DFT results

crystal	space group	theory	remark	volume per atom [Å^3/atom]	measured
FeAu5	C2/m	DFT-PBEsol	-	16.3	-
Zn3NiO4	Cmmm	PBEsol+U	not the ground state	9.0	-
YClBr2	C2/m	optB88-vdW	-	31.4	-
AgInSe2O8	C2/m	GAM	-	15.8	-
Ca3Mg2Al	P4/mmm	DFT (r2SCAN)	-	29.2	-
Nb2Sn3S7Se3	Cm	rVV10	-	24.4	-
Mg3HgTe2Se2	Cmm2	PET-OMat-S (machine-learned potential)	-	31.3	-
Ba3Mg3Au6ZnCd2	C2	DFT-PBEsol	-	24.3	-
CoPtIr2Ge2Si6	Pm	PET-OMat-S (machine-learned potential)	-	15.7	-
HfZr2Se4	P1	DFT-PBEsol	-	21.7	-
Sn3S5Se	P31m	rVV10	-	24.2	-
Ag2TlAlS4	I-4	DFT-PBEsol	-	22.7	-
TiPt2	Immm	DFT-PBEsol	-	15.0	-
Ag2Au2AsP3O8	Pm	rev-vdW-DF2	-	15.6	-
Sr2NH	R-3m	hybrid DFT (HSE06)	-	19.8	-
La4Ag3Sn	I4/mmm	DFT (r2SCAN)	-	28.7	-
IrCo5	Cm	DFT-PBEsol	-	11.1	-
Ag2CdO4	I41/a	DFT (r2SCAN)	-	12.4	-
Ga6NP3As2	Pm	DFT-PBEsol	-	19.3	-
La3Cu	P4/mmm	DFT-PBEsol	-	27.9	-
Nb3W13	Amm2	DFT-PBEsol	-	16.0	-
Ba2PdSe	R-3m	DFT (r2SCAN)	-	35.7	-
Mg3DyY2ZnSi2	Amm2	PET-OMat-S (machine-learned potential)	-	21.6	-
CaCoNiSi2	I-4m2	r2SCAN+rVV10	-	14.8	-
La2Y2PtCu3	Pmm2	MACE-MPA-0 (machine-learned potential)	-	23.7	-
MgCr5Te8	F-43m	DFT-PBEsol	-	26.1	-
Cd3Zn2S2Te3	R3m	hybrid DFT (HSE06)	-	28.8	-
Ga4TeSeS2	Pm	HSE06+D3	-	25.2	-
Cd4SSe2Te	Amm2	PET-OMAD-S (machine-learned potential)	-	28.7	-
FeSbS	P21/c	MACE-MPA-0 (machine-learned potential)	-	16.6	volume = 16.59 Å³/atom (diffraction)
TiTaCo2Ni4	Pmm2	MACE-MPA-0 (machine-learned potential)	-	12.2	-
Fe4Sn3Ge	P4/mmm	DFT-PBEsol	-	13.9	-